DFT results

Q: What does r²SCAN give for tetragonal Ir2 Si2 Y1 (space group P4/nmm) ([001] axis strained uniaxially by +2.4%)?
A: The cell volume per atom is 17 Å^3/atom.
Experimentally, unstrained Ir2 Si2 Y1 (P4/nmm) has a volume of 16.12 Å³/atom (293 K, diffraction).

Task: estimate the PET-OMat-S (machine-learned potential) result for monoclinic Mg4 O5 Sr1 (space group C2/m) (biaxially strained by +3% in the (001) plane).
Answer: cell volume per atom 12 Å^3/atom

Task: estimate the r²SCAN result for rhombohedral As2 Ga3 In4 P5 (space group R3m).
Answer: cell volume per atom 20 Å^3/atom

Task: estimate the r²SCAN result for monoclinic Ge3 Si1 V1 W1 (space group C2).
Answer: cell volume per atom 15 Å^3/atom

Q: What does rev-vdW-DF2 give for trigonal Mo2 S5 Te3 W2 (space group P3m1) ([11-20] axis strained uniaxially by -2.4%)?
A: The cell volume per atom is 20 Å^3/atom.

Task: estimate the r²SCAN result for hexagonal Co1 Ge1 Mn1 (space group P63/mmc) ([11-20] axis strained uniaxially by -1.5%) (remark: doubtful).
Answer: cell volume per atom 13 Å^3/atom

Task: estimate the r²SCAN+D3(BJ) result for C8H12N4 (space group P-1) (at 2 GPa).
Answer: cell volume per atom 8 Å^3/atom
Measurements on C8H12N4 (P-1) at ambient pressure find a volume of 9.86 Å³/atom (183 K, diffraction).

Q: What does r²SCAN give for rhombohedral As3 B1 In4 Sb2 (space group R3m) (biaxially strained by +1% in the (11-20) plane)?
A: The cell volume per atom is 28 Å^3/atom.